crystal  symmetry  functional  remark  formation energy [eV per atom]  experiment
Ga3Al2NSb4  R3m, no. 160  PET-OMAD-S (machine-learned potential)  -  0.09  -
CdTi4SnC2  P-6m2, no. 187  r2SCAN+rVV10  -  -0.77  -
In2B4As3N3  P3m1, no. 156  DFT-LDA  -  -0.28  -
SrMgZn  P4/nmm  DFT (PBEsol)  -  -0.15  -
Pt2PdAl  Fmmm, no. 69  SOGGA  -  -0.69  -
Cu2AgAlS4  I-42m  DFT (PBEsol)  -  -0.45  -
Rb2Ca2SbBi  P4mm, no. 99  PBEsol+D3(BJ)  -  -0.78  -
Rb2Au2Se3S  Amm2, no. 38  WC  -  -0.57  -
Zn3CdAs4P4  P1, no. 1  DFT (PBEsol)  -  -0.08  -
BaYAgSe3  Cmcm, no. 63  DFT (PBEsol)  -  -1.58  -
HfZrMoRh  P4mm, no. 99  DFT-LDA  -  -0.50  -
TaRhNiCu  I-4m2, no. 119  r2SCAN meta-GGA  -  -0.36  -
CoPt2Cu  P4/mmm, no. 123  optPBE-vdW  -  -0.13  -
ordered Rb1.5Na1.5As  R-3m, no. 166  DFT (PBEsol)  -  -0.29  -
Zr4GeC2As  P-6m2, no. 187  DFT (PBEsol)  -  -0.99  -
Ge3Ga3Sb3Se2S  P31m, no. 157  r2SCAN+D3(BJ)-ATM  -  -0.28  -
LiAuS  Cmcm, no. 63  DFT-LDA  -  -0.70  -
MgTl2ZnF6  Fm-3m, no. 225  DFT (PBEsol)  -  -2.45  -
ordered Ta0.5Nb0.5N  Pmm2, no. 25  TM  -  -1.28  -
Ba4AsBrCl4  Cm  r2SCAN meta-GGA  -  -2.50  -
InGaAl2Sb2As2  Cm, no. 8  AM05  doubtful: it includes the strain energy of another functional's geometry  -0.18  -
Ni2CuAl  Pmmm  r2SCAN meta-GGA  -  -0.35  Ni2CuAl (alloy, Pm-3m): formation enthalpy -155.6 kJ/mol (high-temperature direct reaction calorimetry)
KRbLaYTeS3  Pm  DFT-LDA  -  -1.88  -
AgZr6Sn  P-6m2, no. 187  PET-OMAD-S (machine-learned potential)  -  -0.20  -
MgZrN2  I41/amd, no. 141  r2SCAN meta-GGA  -  -1.61  -
Pb2In2STe4  R3m, no. 160  DFT-LDA  doubtful: it includes the strain energy of another functional's geometry  -0.29  -
MgCd3Pd6Si2  R3m  r2SCAN+rVV10  doubtful: it includes the strain energy of another functional's geometry  -0.53  -
Y2Sc2AlN5  R3m, no. 160  r2SCAN+rVV10  doubtful: it includes the strain energy of another functional's geometry  -1.92  -
SC16 GaAs  -  optB88-vdW  doubtful: it includes the strain energy of another functional's geometry  -0.20  GaAs (F-43m): formation enthalpy -71 kJ/mol (298 K)
TaVGe  Fmmm, no. 69  HSE06 hybrid DFT  -  -0.27  -
Zr2NbMo3  R-3m, no. 166  HSE06 hybrid DFT  doubtful: it includes the strain energy of another functional's geometry  -0.11  -
Ga4NP2Bi  Pmm2, no. 25  r2SCAN+rVV10  doubtful: it includes the strain energy of another functional's geometry  -0.14  -